DFT results

Crystal; Symmetry; Case; Functional; Remark; Result; lab value
WSnO₄; Pnna, No. 52; (100) biaxial strain, ε = +1.5%; r²SCAN; without LO-TO splitting; highest phonon wavenumber at q = 0 (without LO–TO splitting) 972 cm^-1; unstrained WSnO4 (Pnna): highest zone-centre phonon = 778 cm⁻¹ (powder, micro-Raman spectroscopy)
Be₂Cd₃STe₄; Imm2, No. 44; at 2 GPa; PBEsol; doubtful; "mean electronic dielectric constant ε∞ 8.299; isotropically averaged refractive index n(λ → ∞) 2.881"; -